Calculated properties

BaAg4TeSe2 (space group P4/mmm) / hybrid DFT (HSE06) / calculated bandgap 0.50 eV
barium mercury phosphide (Ba2HgP2) (space group Cmc2_1) / DD-RSH-CAM with spin-orbit coupling / calculated bandgap 1.00 eV
sodium strontium bismuth oxide (NaSrBiO3) (space group Cc) / hybrid DFT (HSE06) / calculated direct band gap 3.91 eV
radium lead oxide (Ra2PbO4) (space group Pbam) / DFT (r2SCAN) / calculated bandgap 1.24 eV
praseodymium ruthenium iodide (Pr3Ru3I) (space group R-3m) / DFT (PBEsol) / formation enthalpy -0.34 eV per atom
titanium rhenium fluoride (TiReF8) (space group Cmmm) / DFT (r2SCAN) / calculated direct band gap 0.66 eV
magnesium rhenium hydride (MgReH9) (space group R3) / hybrid DFT (HSE06) / calculated bandgap 6.02 eV
Na2FeO4 (space group Cmcm) / DFT (r2SCAN) / largest atomic magnetic moment 1.26 μB / magnetisation μ_0M 0.00 T / energy advantage of parallel spin alignment over the best alternative arrangement -7 meV per magnetic atom
Cs2BeSn4 intermetallic (space group F-43m) / DFT (r2SCAN) / formation enthalpy -0.11 eV per atom
barium yttrium niobate (space group Fm-3m) / r²SCAN, harmonic / lowest Γ-point optical phonon frequency (r2SCAN, negative if imaginary) -79 1/cm / r2SCAN maximum zone-center phonon frequency without the nonanalytic correction 808 1/cm / ω_min at cell-doubling q-points (r2SCAN, negative if imaginary) -21 1/cm / r2SCAN most negative phonon frequency (0 if no imaginary modes) -79 1/cm / highest phonon frequency calculated with r2SCAN 808 1/cm / frequency of the octahedral tilting phonon from r2SCAN (imaginary values given as negative) -79 1/cm [measured: highest zone-centre phonon 806 cm⁻¹ (powder, Raman)]
barium cobalt oxide (BaCoO2) (space group I-42d) / r²SCAN+U / ρ_calc 6.08 g/cm^3
cerium nickel palladium arsenide (CeNiPd4As3) (space group Cmcm) / DFT (r2SCAN) / net magnetization 0.00 μB/atom
LiSrNb2O6F (space group I-4m2) / DFT (r2SCAN) / bulk modulus 78 GPa
promethium sulfide (Pm4S3) (space group R-3m) / r²SCAN+rVV10 / average volume per atom 25.4 Å3/atom
Ni6Sn2Si (space group P-62m) / DFT (r2SCAN) / net magnetization 0.00 μB/atom
lanthanum uranium selenide (LaUSe5) (space group Pmmn) / DFT (r2SCAN) / largest atomic magnetic moment 1.97 μB / magnetisation μ_0M 0.00 T / Fermi-level spin polarization magnitude 0.0 % / energy advantage of parallel spin alignment over the best alternative arrangement -47 meV per magnetic atom